DFT results

Q: What does DFT (PBEsol) give for Cr2 Sc1 Si2 [No. 139] (on the lattice of SmCr2Si2)?
A: The density of states within about 0.2 eV of the Fermi level is 0.967 states/eV per atom and the largest spin moment on one atom is 0.627 μB.

Q: What does DFT (r2SCAN) give for Ag3 Cu1 In4 Te8 [No. 81]?
A: The calculated band gap is 0.47 eV.

Task: estimate the MS2 result for ordered GeS0.5Se0.5 [No. 31] (-0.8% biaxial strain in the (010) plane).
Answer: calculated smallest direct gap 1.103 eV
When unstrained GeS0.5Se0.5 (alloy, Pnma) is measured, the smallest direct gap is 1.38 eV (polarised absorption and photoreflectance).

Task: estimate the MACE-MPA-0 (machine-learned potential) result for HfAu4Hg [C2/m] (remark: doubtful: it relaxed to a cell whose proportions differ from the given one's by over 8%).
Answer: formation energy -0.27 eV/atom